First-principles data

1. RbPuV2O8 in C2/m: r2SCAN+U V/N 18.4 Å^3/atom
2. Y2WO6 (yttrium oxytungstate) in P4_2/mnm: r2SCAN meta-GGA V/N 13.5 Å^3/atom [measured: Y2WO6 (P212121): volume 13.01 Å³/atom (diffraction)]
3. La3Au4Ga4 in Immm: r2SCAN meta-GGA V/N 22.9 Å^3/atom
4. YMgNi in P-62m: r2SCAN meta-GGA V/N 20.0 Å^3/atom
5. RbTcO2F4 in P-42_1m: r2SCAN+rVV10 V/N 18.8 Å^3/atom
6. Ba2RhTiO6 in Fm-3m: r2SCAN meta-GGA V/N 12.8 Å^3/atom
7. NaLiCaBr4 in Imma: r2SCAN+rVV10 V/N 28.4 Å^3/atom
8. MgRh3(SO4)6 in R3: r2SCAN meta-GGA V/N 12.5 Å^3/atom
9. BaAu4Bi4 in P4_2/nmc: r2SCAN+rVV10 V/N 27.9 Å^3/atom
10. Sr2Au4Zn3In in P-4m2: r2SCAN meta-GGA V/N 22.2 Å^3/atom
11. La5RuSe4 in I4/m: r2SCAN+rVV10 V/N 28.3 Å^3/atom
12. Fe10O11F9 in P1: r2SCAN+U V/N 10.9 Å^3/atom